Calculated properties

## molybdenum sulfoselenide (P-3m1, no. 164), (0001) in-plane biaxial strain of -0.8%
LDA results
calculated E$_{g}$: 0.72 eV
experiment: MoSeS (P3m1): band gap = 1.96 eV (film, 1 layer, 13 K, scanning tunnelling spectroscopy)

## CrTaS$_{4}$ (P-6m2, no. 187), +4.5% (0001) biaxial strain, out-of-plane dimension fixed
r²SCAN results
N(E) within ~0.2 eV of E$_{F}$: 0.581 states/eV per atom

## lead dichloride, 2D sheet
LDA results
CBM depth below vacuum: 4.55 eV

## VAg3 (Pm-3m), -0.5% uniaxial strain along [111]
LDA results
N(E) within ~0.2 eV of E$_{F}$: 0.772 states/eV per atom
mean Fermi velocity ⟨v$_{F}$⟩: 3.246 10⁵ m/s
spin polarization around the Fermi energy: 32.35 %
max. atomic spin moment m$_{s}$: 2.622 μ_B

## TiSnO4 (Cmmm), on the lattice of GeSnO4
GGA-PBEsol results
calculated E$_{g}$: 1.86 eV

## α-trisilicon tetranitride (P31c, no. 159)
GFN1-xTB (tight binding) results
electron band mass: 0.84 mₑ
experiment: Si3N4 (amorphous): electron mass = 0.5 m_e (film, approximate value)

## Fe$_{3}$NiB$_{4}$ (Pm, no. 6), (010) in-plane biaxial strain of +0.8%
optB88-vdW results
net magnetization: 0.31 μ_B/atom

## K$_{2}$Na$_{2}$V$_{2}$O$_{7}$ (P6$_{3}$/mmc, no. 194)
PBE+U results
formation energy: -2.23 eV per atom

## MgZnO$_{2}$ (R-3m, no. 166), [0001] axis strained uniaxially by -3%
r²SCAN+D3(BJ) results
calculated E$_{g}$: 3.51 eV
experiment: MgZnO2 (alloy, P63mc): band gap = 4.5 eV (film)

## Au2CuInSn (P3m1)
GGA-PBE results
atomic volume: 20.7 Å3/atom

## Y$_{3}$InN$_{4}$ (Pm-3m, no. 221)
PET-OMAD-S (machine-learned potential) results
atomic volume: 14.0 Å3/atom

## NbOsO$_{4}$ (Cmmm, no. 65), [100] axis strained uniaxially by -1%
GGA-PBEsol results
calculated E$_{g}$: 0.00 eV

## Mg$_{3}$Sb$_{2}$As$_{2}$P$_{2}$ (Cmm2, no. 35), [010] axis strained uniaxially by -0.5%
r²SCAN results
distance from As to its farthest first-shell neighbor: 2.786 angstrom
⟨ε$_{⊥}$⟩: 0.183 %

## TaMoSe4, sheet, -3% uniaxial strain in its plane, at right angles to a shortest lattice vector
PET-MAD-S 1.6 (machine-learned potential) results
total energy per atom referenced to zero strain: 7.741 meV/atom
uniaxial membrane stress (negative in compression): -2.443 N/m

## InPtZn (Imma, no. 74)
LDA (VWN) results
N(E) within ~0.2 eV of E$_{F}$: 0.333 states/eV per atom

## GeSi5C6 (P3m1)
GFN1-xTB (tight binding) results
calculated direct band gap: 3.001 eV